DFT results

compound	space group	system	functional	remark	result	observed
K2AgTaS4	Fddd, #70	-	GGA-PBEsol	-	direction-averaged hole mass mh (harmonic mean) 1.283 m_e	-
RuAl2	P4/mmm, #123	-	PW91	-	DOS within ~0.2 eV of EF 0.362 states/eV per atom; average Fermi velocity 8.299 10⁵ m/s	-
VOCl	Pmmn	-2.4% biaxial strain in the (001) plane	LDA (VWN)	-	magnetization M 0.67 μB per atom	-
TaW2O8	Cmmm, #65	-	CHGNet 0.3.0 (machine-learned potential)	-	modulus of rigidity (Hill average) 98.79 GPa; Hill-averaged Young's modulus 260.2 GPa; νH 0.317; polycrystalline longitudinal sound velocity 6.627 km s⁻¹; transverse elastic wave velocity in the polycrystal 3.432 km s⁻¹; Debye temperature ΘD from the average sound velocity 497.1 K	-
Zn6TeS2Se3	C2, #5	-	Stillinger-Weber (force field)	-	volume per atom 22.8 Å³/atom	-
LuMn4Cu3O12	Im-3, #204	-	r²SCAN	-	magnetization M 0.80 μB per atom	-
AlBNP	P-6m2	+2% biaxial strain in the (0001) plane	LAK	-	calculated minimum direct band gap 0.752 eV	-
CuSiO3	Pmn2_1, #31	at 1.5 GPa	r2SCAN+D4	-	volume per atom 11.4 Å³/atom	CuSiO3 (R-3) at ambient pressure: volume = 15.50 Å³/atom (diffraction)
YNiBi	F-43m, #216	on the lattice of YPdBi	SevenNet-0 (machine-learned potential)	-	lowest Γ-point phonon frequency excluding acoustic modes (imaginary reported as negative) 105.7 1/cm	-
zinc-blende GaSb	F-43m	-	LDA	-	volume per atom 27.8 Å³/atom	-
PbSbAsO6	P312, #149	-1% biaxial strain in the (0001) plane	HSE06@PBE	-	calculated E_gap 3.29 eV	-
Cd2Zn5O7	R3m, #160	-	MACE-MPA-0 (machine-learned potential)	-	lowest Γ-point phonon frequency excluding acoustic modes (imaginary reported as negative) 28.64 1/cm	-
Na2SiO3	Cmc2_1, #36	+1% biaxial strain in the (010) plane	GGA-PBEsol	-	average electron effective mass 0.46 m_e	-
Ge	P6_3/mmc, #194	-	LDA	-	DOS within ~0.2 eV of EF 0.449 states/eV per atom	-
CsKGe2Br6	Pm, #6	-2% uniaxial strain along [100]	GGA-PBEsol	doubtful	direction-averaged hole mass mh (harmonic mean) 1.822 m_e	-
Zn2GeP2Br2	C2, #5	-	PET-OMat-S+D3(BJ) (machine-learned potential)	-	E_f -0.28 eV atom⁻¹	-
K4LiInF8	C2/m, #12	-	PBE+D4	-	average electron effective mass 0.91 m_e	-
SnO2	P4_2/nmc, #137	-	GGA-PBE	-	calculated E_gap 0.98 eV	SnO2 (P42/mnm): band gap = 3.6 eV (n-type)
Hf3W2Si3	P6_3/mcm, #193	-	GGA-PBE	-	E_f -0.63 eV atom⁻¹	-
ilmenite-type MgGeO3	-	-	PET-MAD-S 1.6 (machine-learned potential)	-	modulus of rigidity (Hill average) 106.0 GPa; Hill-averaged Young's modulus 266.1 GPa; c11 373.6 GPa; c12 139.2 GPa; c13 80.11 GPa; c33 305.2 GPa	-
In3GaAl2N6	Cm, #8	+2% biaxial strain in the (100) plane, other dimensions held	PBE+D3	-	direction-averaged hole mass mh (harmonic mean) 0.310 m_e	-
Sr2RuSnO6	C2/m	-	SevenNet-l3i5 (machine-learned potential)	-	lowest Γ-point phonon frequency excluding acoustic modes (imaginary reported as negative) 77.30 1/cm	-
NiFe	R-3m	+1% uniaxial strain along [0001]	PW91	-	magnetization M 1.55 μB per atom	unstrained NiFe (alloy, Fm-3m): saturation moment per atom = 1.64 μB (magnetic induction)
MgZnSSe	R3m	-	GGA-PBE	-	volume per atom 23.8 Å³/atom	-
LiPd2Sb	Fm-3m	-	GGA-PBEsol	-	DOS within ~0.2 eV of EF 0.402 states/eV per atom; average Fermi velocity 8.067 10⁵ m/s	-
CSi5N8	R-3m, #166	-	GGA-PBE	doubtful	E_f -0.27 eV atom⁻¹	-
HfTaMoC3	P-3m1, #164	at 10 GPa	r²SCAN	-	unit-cell parameter a 3.146 Å; unit-cell edge length c 15.33 Å; density 12.42 g/cm³; average nearest-neighbor distance 2.203 Å; d_min(C–first shell) 2.157 Å; d_max from C to its first coordination shell 2.285 Å	-
ScGa3N4	Pm, #6	-	GGA-PBEsol	-	volume per atom 12.1 Å³/atom	-
Sr2CaHf2O7	I4mm	at 3 GPa	GGA-PBE	-	change in cell volume -2.044 %	-
Pb2SiSe4	P2_1/c, #14	-	WC	-	calculated E_gap 1.71 eV	-
WCrCN	I-4m2, #119	at 6 GPa	LDA	-	DOS within ~0.2 eV of EF 0.666 states/eV per atom; spin polarization near the Fermi level 12.32 %; largest local spin magnetic moment μ_spin 1.575 μB	-
wurtzite ZnO	P63mc	-	revPBE	-	volume per atom 12.5 Å³/atom	volume = 11.90 Å³/atom (293 K, diffraction)